First-principles data

crystal & space group & case & method & remark & calculated direct band gap [eV] & experiment \\
\hline
GaCsS2-mC16 & C2/c & - & PBEsol+D3 & - & 2.978 & - \\
Li3PS2Se2 & Fmm2 & (110) surface, 5.8 Å film & HSE06@PBE & doubtful: the step to a band edge, which was taken from another method's bands, may not hold here & 3.286 & - \\
(11-20) Al3Sb2As surface & P3m1 & thickness t = 6.4 Å & HSE06@PBE & - & 0.791 & - \\
zinc-blende GaAs & F-43m & (110) surface, 14.2 Å film & PBE+D3(BJ) & - & 0.716 & bulk GaAs (zincblende, F-43m): band gap 1.42 eV (300 K, spectroscopic ellipsometry) \\
(11-20) SnMgN2 surface & P3m1 & thickness t = 8.6 Å & HSE03 & - & 0.880 & bulk SnMgN2 (alloy, Fm-3m): band gap 2.3 eV \\
ordered Ba0.5Ca0.5F2 & R-3m & - & PBE0@PBE & - & 9.607 & - \\
(110) zinc-blende InP surface & F-43m & thickness t = 22.8 Å & GGA-PBEsol & - & 0.864 & bulk InP (F-43m): band gap 1.35 eV (300 K) \\
(110) 3C-SiC surface & - & 6.2 Å layer with hydrogen surface passivation & GGA-PBEsol & - & 2.334 & bulk SiC (cubic, F-43m): smallest direct gap 6.0 eV (300 K) \\
GaInSSe & P6_3mc & - & HSE06@PBE & - & 1.624 & - \\
InBiSe2Te & R3m & sheet, 1-layer-thick film & HSE06@PBE & - & 1.676 & - \\
Ruddlesden-Popper Ba2PbO4 & I4/mmm & (001) surface, 19.9 Å film & GGA-PBEsol & - & 1.454 & - \\
Sb2Se2Te & R3m & sheet, 2-layer stack & PBE+D3(BJ) & - & 0.414 & - \\
alpha-quartz SiO2 & P3121 & (0001) surface, 11.0 Å film & PBE0@PBE & - & 6.358 & bulk SiO2 (P42/mnm): optical gap 8.75 eV (single crystal, 290 K, optical absorption threshold) \\
GeBi2Te4 & R-3m & sheet, 1 layer & HSE & - & 1.474 & bulk GeBi2Te4 (R-3m): band gap 0.23 eV \\
ordered In0.5Ga0.5S & P6_3mc & sheet, 3-layer stack & RPBE+D3 & - & 1.163 & - \\
(001) ordered Zr0.5Ti0.5O2 surface & P2/c & thickness t = 5.1 Å & WC & - & 2.591 & bulk Zr0.5Ti0.5O2 (alloy, Pbcn): band gap 3.65 eV (diffuse reflectance at room temperature) \\
TiSiC2 & P63mc & (11-20) surface, 6.4 Å film & GGA-PBE & - & 0.880 & - \\
LiCuH2 & I-42d & (110) surface, 4.5 Å film & PBE+D3(BJ) & - & 2.206 & - \\
(010) ordered In0.25Ga0.75N surface & Cm & thickness t = 6.5 Å & HSE06@PBE & - & 2.349 & In0.25Ga0.75N (alloy, wurtzite, P63mc): band gap 2.71 eV (film, spectroscopic ellipsometry) \\
ordered W0.5Mo0.5S2 & Cm & sheet, 1-layer-thick film & MS2 & - & 1.811 & bulk W0.5Mo0.5S2 (alloy, 2H, P63/mmc): smallest direct gap 1.94 eV (80 K, reflectance spectroscopy) \\
SnGe2C3 & Imm2 & - & HSE06@PBE & - & 2.431 & - \\
(001) tetragonal scheelite VBiO4 surface & I4_1/a & thickness t = 11.6 Å & optB86b-vdW & - & 2.213 & - \\
(100) ordered Sn0.5Ge0.5O2 surface & Cmmm & thickness t = 6.5 Å & HSE & - & 2.678 & - \\
(100) BiNa3O4 surface & I-42m & thickness t = 10.5 Å & GGA-PBE & - & 0.833 & bulk BiNa3O4 (monoclinic, P2/c): band gap 2.61 eV (powder) \\